{"formula": "rhombohedral InSi2", "sg": "#166", "xc": "MACE-MPA-0 (machine-learned potential)", "remark": "without LO-TO splitting", "highest zone-center phonon frequency [cm⁻¹]": 351}
{"formula": "Ta2W2Mo", "sg": "C2/m", "xc": "PET-MAD-S 1.6 (machine-learned potential)", "remark": "without LO-TO splitting", "highest zone-center phonon frequency [cm⁻¹]": 190}
{"formula": "tetragonal NbCsNa2O4", "sg": "#121", "case": "-1% biaxial strain in the (001) plane", "xc": "PBEsol", "remark": "without LO-TO splitting", "highest zone-center phonon frequency [cm⁻¹]": 803}
{"formula": "hexagonal Si5C", "sg": "#187", "case": "-2% uniaxial strain along [1-100]", "xc": "MEAM (force field)", "remark": "without LO-TO splitting", "highest zone-center phonon frequency [cm⁻¹]": 857}
{"formula": "tetragonal gallium niobate", "sg": "#82", "xc": "PBEsol", "remark": "without LO-TO splitting", "highest zone-center phonon frequency [cm⁻¹]": 1014}
{"formula": "LiIr2Ge2", "sg": "I4/mmm", "xc": "r²SCAN", "remark": "without LO-TO splitting", "highest zone-center phonon frequency [cm⁻¹]": 302}
{"formula": "orthorhombic ordered Si0.375Ge0.625", "sg": "#38", "xc": "GFN1-xTB (tight binding)", "remark": "without LO-TO splitting", "highest zone-center phonon frequency [cm⁻¹]": 403}
{"formula": "tetragonal Ti2ZrLuP2", "sg": "#107", "xc": "PBEsol", "remark": "without LO-TO splitting", "highest zone-center phonon frequency [cm⁻¹]": 355}
{"formula": "rhombohedral Al5GaN5As", "sg": "#146", "xc": "PET-OMAD-S (machine-learned potential)", "remark": "without LO-TO splitting", "highest zone-center phonon frequency [cm⁻¹]": 691}
{"formula": "hexagonal InY2RbS4", "sg": "#187", "case": "-2% biaxial strain in the (11-20) plane", "xc": "PBEsol", "remark": "without LO-TO splitting", "highest zone-center phonon frequency [cm⁻¹]": 309}
{"formula": "tetragonal AlZnPdRh", "sg": "#99", "case": "at 3 GPa", "xc": "MACE-MPA-0 (machine-learned potential)", "remark": "without LO-TO splitting", "highest zone-center phonon frequency [cm⁻¹]": 306}
{"formula": "SrO2", "sg": "Cmcm", "case": "+2% biaxial strain in the (001) plane", "xc": "r²SCAN", "remark": "without LO-TO splitting", "highest zone-center phonon frequency [cm⁻¹]": 870, "experiment": "unstrained SrO2 (I4/mmm): highest zone-centre phonon 865 cm⁻¹ (powder, Raman)"}
{"formula": "NbMoSe2Te2", "sg": "P3m1", "xc": "r2SCAN+rVV10", "remark": "without LO-TO splitting", "highest zone-center phonon frequency [cm⁻¹]": 312}
{"formula": "tetragonal SnZn2Ti3", "sg": "#123", "xc": "r²SCAN", "remark": "without LO-TO splitting", "highest zone-center phonon frequency [cm⁻¹]": 237}
{"formula": "orthorhombic CuPtLa2", "sg": "#38", "case": "-1.2% biaxial strain in the (100) plane", "xc": "MACE-MPA-0 (machine-learned potential)", "remark": "without LO-TO splitting", "highest zone-center phonon frequency [cm⁻¹]": 118}
{"formula": "cubic SnAuPd", "sg": "#216", "xc": "HSE06", "remark": "without LO-TO splitting", "highest zone-center phonon frequency [cm⁻¹]": 160}
{"formula": "cubic TiCu3LiTe4", "sg": "#215", "case": "+3% biaxial strain in the (111) plane", "xc": "r²SCAN", "remark": "without LO-TO splitting", "highest zone-center phonon frequency [cm⁻¹]": 296}
{"formula": "tetragonal BiLa2", "sg": "#139", "xc": "PBEsol", "remark": "without LO-TO splitting", "highest zone-center phonon frequency [cm⁻¹]": 117}
{"formula": "tetragonal NiRuSc2", "sg": "#123", "xc": "LDA", "remark": "without LO-TO splitting", "highest zone-center phonon frequency [cm⁻¹]": 335}
{"formula": "rhombohedral PtMg2Sr", "sg": "#160", "xc": "PBEsol", "remark": "without LO-TO splitting", "highest zone-center phonon frequency [cm⁻¹]": 314}
{"formula": "tetragonal Pb5SSe3Te", "sg": "#107", "case": "-2.25% uniaxial strain along [001]", "xc": "PET-OMat-S (machine-learned potential)", "remark": "without LO-TO splitting", "highest zone-center phonon frequency [cm⁻¹]": 190}
{"formula": "CdSnAsSb", "sg": "R3m", "xc": "PBEsol", "remark": "without LO-TO splitting", "highest zone-center phonon frequency [cm⁻¹]": 221}
{"formula": "orthorhombic IrSbS", "sg": "#29", "xc": "r²SCAN", "remark": "without LO-TO splitting", "highest zone-center phonon frequency [cm⁻¹]": 365}
{"formula": "hexagonal quicklime", "sg": "#194", "xc": "r²SCAN", "remark": "without LO-TO splitting", "highest zone-center phonon frequency [cm⁻¹]": 535, "experiment": "CaO (Fm-3m): highest zone-centre phonon 295 cm⁻¹ (infrared dielectric response)"}
{"formula": "orthorhombic GeSi2", "sg": "#74", "case": "at 4 GPa", "xc": "PBEsol", "remark": "without LO-TO splitting", "highest zone-center phonon frequency [cm⁻¹]": 519}
{"formula": "rhombohedral CdPb4STe4", "sg": "#166", "case": "+1.6% biaxial strain in the (0001) plane", "xc": "r²SCAN", "remark": "without LO-TO splitting", "highest zone-center phonon frequency [cm⁻¹]": 183}
{"formula": "rhombohedral ZnAuPtSr", "sg": "#160", "case": "on the lattice of SrPtCuZn", "xc": "PBEsol", "remark": "without LO-TO splitting", "highest zone-center phonon frequency [cm⁻¹]": 226}
{"formula": "Heusler Ru2VSi", "case": "at 7.5 GPa", "xc": "r²SCAN", "remark": "not the ground state; without LO-TO splitting", "highest zone-center phonon frequency [cm⁻¹]": 318}
{"formula": "orthorhombic GaIn4P4Sb", "sg": "#44", "case": "at 6 GPa", "xc": "r²SCAN", "remark": "without LO-TO splitting", "highest zone-center phonon frequency [cm⁻¹]": 360}
{"formula": "rhombohedral WLuN3", "sg": "#161", "xc": "SevenNet-0 (machine-learned potential)", "remark": "without LO-TO splitting", "highest zone-center phonon frequency [cm⁻¹]": 695}
{"formula": "scheelite-type HfSiO4", "sg": "I41/a", "case": "+2.4% biaxial strain in the (110) plane, other dimensions held", "xc": "r²SCAN", "remark": "without LO-TO splitting", "highest zone-center phonon frequency [cm⁻¹]": 860, "experiment": "unstrained HfSiO4 (I41/amd): highest zone-centre phonon 1018 cm⁻¹ (Raman spectroscopy)"}
{"formula": "hexagonal Al3PAs2", "sg": "#186", "xc": "r²SCAN", "remark": "without LO-TO splitting", "highest zone-center phonon frequency [cm⁻¹]": 459}